DFT results

| Crystal | Symmetry | System | Method | Remark | Work function [eV] | experiment |
|---|---|---|---|---|---|---|
| ScHf₄N₄(001) surface | No. 87 | 9.0 Å film | BLYP | - | 1.84 | - |
| CaPd4In2 | - | (100) film, about 12 Å thick (on the ordered crystal's own axes), with Mg for the outermost Ca | HSEsol | - | 4.25 | - |
| W7Ni6 | R-3m | (10-11) surface, 12.2 Å film | HSE06 | - | 4.63 | - |
| Ti₂VMoC₄(112̄0) surface | No. 160 | 7.5 Å film | PBEsol | - | 4.10 | - |
| CaRuCuSi₂ | - | (100)-oriented film, about 8 Å thick | HSE12s | - | 3.90 | - |
| Fe₈Si(101) surface | No. 139 | 6.2 Å film | HSE06 | - | 3.97 | - |
| Ca₂MgNi₂(100) surface | No. 71 | 12.4 Å film | r²SCAN | - | 3.12 | - |
| LaY₅As₆(010) surface | No. 12 | 18.5 Å film | r2SCAN+SOC | - | 3.91 | - |
| Sc2SbTe | R-3m | (11-20) surface, 8.2 Å film | r2SCAN+SOC | - | 3.69 | - |
| Ti₃Ir₂CuGaAl₂(010) surface | No. 38 | 6.2 Å film | PBEsol | - | 4.47 | - |
| HfV₂SnS₈ | No. 6 | 2D sheet, 1 layer | r²SCAN | - | 6.33 | - |
| MnAu₃ | - | (100)-oriented film, about 8 Å thick, with Ag for the outermost Au | WC | - | 4.16 | - |
| HfCoSi(100) surface | No. 129 | 11.1 Å film | BEEF-vdW | - | 4.23 | - |
| NbPdZn₂ | - | (110)-oriented film, about 8 Å thick (on the ordered crystal's own axes), with Ta for the outermost Nb | PBEsol | - | 4.51 | - |
| Mg₂ZnN₂(100) surface | No. 12 | 4.6 Å film | PBEsol | doubtful | 4.10 | - |
| Pd₂Te₂SeS(100) surface | No. 4 | 12.2 Å film | BEEF-vdW | - | 5.04 | - |
| FeSi2 | P4/mmm | (110) surface, 9.5 Å film | optB86b-vdW | - | 5.03 | FeSi2 (Cmce): work function 4.7 eV (film, ultraviolet photoelectron spectroscopy) |
| AuAg₄ | - | (001)-oriented film, about 10 Å thick ({100} on the underlying cubic axes) | PBEsol | doubtful | 4.31 | - |
| MoNi₂(001) surface | No. 139 | 10.7 Å film | LDA | - | 4.59 | - |
| Nb₄AuSiC₂(112̄0) surface | No. 187 | 4.8 Å film | PBEsol | - | 4.09 | - |
| TiW₂NbO₈(010) surface | No. 35 | 3.4 Å film | HSE06 | doubtful | 5.11 | - |
| Ca₆AgGa₅(100) surface | No. 65 | 7.7 Å film | BEEF-vdW | doubtful: the cells may differ in a second way, such as a distortion that only some of them made, so their differences needn't come from the stated change | 3.54 | - |
| LaCoBN | P4/nmm | (100) surface, 16.6 Å film | BLYP | - | 2.72 | - |
| TiVW(100) surface | No. 129 | 9.3 Å film | PBEsol | - | 3.89 | - |